Calculated properties

crystal & space group & case & functional & remark & volume [Å³/atom] & lab value \\
\hline
cubic BaNa2Mg & Fm-3m & - & DFT (PBEsol) & - & 36.4 & - \\
tetragonal Ti3Cu2 & I4/mmm & at a pressure of 2 GPa & r2SCAN meta-GGA & - & 14.5 & - \\
tetragonal ordered Ba0.5Ca0.5WO4 & I-4m2 & - & DFT (PBEsol) & - & 17.0 & - \\
n = 2 Ruddlesden–Popper Sr3Ti2O7 & - & under biaxial strain of +1.6% in the (001) plane & DFT (PBEsol) & - & 13.0 & unstrained Sr3Ti2O7 (I4/mmm): volume = 12.92 Å³/atom (diffraction) \\
tetragonal Al2ZnGeN4 & I-4 & - & AM05 & - & 10.9 & - \\
monoclinic ordered CdS0.75Te0.25 & Cm & - & r2SCAN meta-GGA & - & 27.6 & - \\
TaMoCN & R3m & - & r2SCAN meta-GGA & - & 10.8 & - \\
PbSi4C4Sn & P3m1 & - & r²SCAN-L & - & 14.5 & - \\
CsCl-type CoFe & - & - & DFT-LDA & - & 10.6 & volume = 11.66 Å³/atom (diffraction) \\
rhombohedral Mn2Pb3Se2Te3 & R3m & - & revPBE0 & not the ground state & 29.3 & - \\
delafossite AgAlO2 & R-3m & under biaxial strain of -0.5% in the (0001) plane & PET-OMat-S+D3(BJ) (machine-learned potential) & - & 11.0 & unstrained AgAlO2 (P63/mmc): volume = 11.09 Å³/atom (diffraction) \\
Rh3Zn2Sb & P-3m1 & +1% uniaxial strain along [11-20] & HSE06 hybrid DFT & - & 14.5 & - \\
hexagonal TiRu5 & P-62m & - & AM05 & - & 13.6 & - \\
orthorhombic ordered Ga0.2In0.8As & Imm2 & - & HSE06 hybrid DFT & - & 27.3 & - \\
cubic LuWF6 & Fm-3m & - & HSE06 hybrid DFT & - & 18.2 & - \\
SbAlSe3 & R3m & - & optB86b-vdW & - & 24.1 & - \\
MgZn3O4 & Cmmm & -1.6% uniaxial strain along [100] & r2SCAN meta-GGA & - & 9.6 & - \\
tetragonal In2AlP2As & I-4m2 & under biaxial strain of -0.8% in the (001) plane & DFT-LDA & - & 24.0 & - \\
CsRb7Te4 & Pm & - & r2SCAN meta-GGA & - & 47.6 & - \\
rhombohedral Ga3PO7 & R3m & - & BEEF-vdW & - & 11.6 & volume = 11.06 Å³/atom (293 K, diffraction) \\
VCoSi & F-43m & +1.6% biaxial strain in the (001) plane & r2SCAN meta-GGA & - & 13.2 & unstrained VCoSi (Pnma): volume = 12.23 Å³/atom (293 K, diffraction) \\
tetragonal AgGa5S4Se4 & P-42m & - & PET-OMat-S (machine-learned potential) & - & 24.4 & - \\
trigonal GaAl2BP4 & P3m1 & - & SevenNet-0+D3(BJ) (machine-learned potential) & - & 17.8 & - \\
orthorhombic Hf4CN & Cmmm & - & DFT (PBEsol) & - & 15.5 & - \\
tetragonal Ti2CuGe & P4/mmm & under biaxial strain of +0.5% in the (001) plane & HSE06 hybrid DFT & - & 14.8 & - \\
monoclinic ordered PbS0.75Te0.25 & C2/m & - & vdW-DF3-opt2 & - & 28.3 & - \\
monoclinic LaCuSnS3 & P21/m & - & HSE06 hybrid DFT & doubtful: this method may have relaxed the cell to another structure than the given one & 24.8 & - \\
PtAu4 & I4/m & -1.5% biaxial strain in the (100) plane & DFT (PBEsol) & - & 16.4 & - \\
clausthalite (PbSe) & - & at a pressure of 4 GPa & DFT (PBEsol) & - & 26.5 & PbSe (Fm-3m) at ambient pressure: volume = 28.45 Å³/atom (120 K, diffraction) \\
rhombohedral CsAcTeSe & R3m & - & DFT (PBEsol) & - & 40.8 & - \\
trigonal TeS2 & P-3m1 & under biaxial strain of -1.5% in the (0001) plane & PET-OMat-S+D3(BJ) (machine-learned potential) & - & 23.3 & - \\
tetragonal BaCaSn & P4/nmm & - & r2SCAN meta-GGA & - & 39.0 & - \\